At the r2SCAN meta-GGA level, Li2TbMg4 (space group No. 139) shows a volume per atom of 23.2 A^3/atom.
When Na3AlF6 (P21/c) is measured, the volume is 11.79 Å³/atom (295 K, diffraction). According to DFT (PBE), cryolite (sodium aluminum hexafluoride) has a volume per atom of 12.3 A^3/atom.
According to r2SCAN+U, Li5Co3O8 (space group No. 22) has a volume per atom of 7.9 A^3/atom.
At the r2SCAN+U+rVV10 level, Cs3Fe2Cl7F2 (space group No. 8) shows a volume per atom of 28.0 A^3/atom.
As measured, MgMoO4 (C2/m) has a volume of 13.23 Å³/atom (293 K, diffraction). At the r2SCAN meta-GGA level, wolframite-type magnesium molybdate (space group No. 13) shows a volume per atom of 10.9 A^3/atom.
According to r2SCAN+rVV10, Ni3SnN (space group No. 221) has a volume per atom of 11.4 A^3/atom.
In the lab, CdTiO3 (Pna21) shows a volume of 11.03 Å³/atom (diffraction). According to r2SCAN meta-GGA, cadmium metatitanate (space group No. 163) has a volume per atom of 11.9 A^3/atom.
In experiments on PbFe2V2O8F2 (C2/m), the volume is 13.29 Å³/atom (diffraction). At the r2SCAN+U level, PbFe2V2O8F2 (space group C2/m) shows a volume per atom of 13.3 A^3/atom.
According to r2SCAN meta-GGA, Na2Pd2In (space group No. 15) has a volume per atom of 22.1 A^3/atom.
According to r2SCAN meta-GGA, KVO(BO3) (space group No. 174) has a volume per atom of 12.5 A^3/atom.
According to r2SCAN meta-GGA, tetragonal dialuminum trisulfide (spin-unpolarized) has a volume per atom of 18.6 A^3/atom.
According to r2SCAN meta-GGA, YSbO3 (space group No. 62) has a volume per atom of 14.8 A^3/atom.
According to r2SCAN+U+rVV10, MnSiTeO6 (space group P-31c) has a volume per atom of 10.7 A^3/atom.
At the r2SCAN meta-GGA level, Pd6In2Si (space group No. 189) shows a volume per atom of 16.0 A^3/atom.
According to r2SCAN+rVV10, CsAuCl2 (space group No. 166) (spin-unpolarized) has a volume per atom of 33.1 A^3/atom.
At the HSE06 hybrid DFT level, Zn2TaN3 (space group No. 166) shows a volume per atom of 11.6 A^3/atom.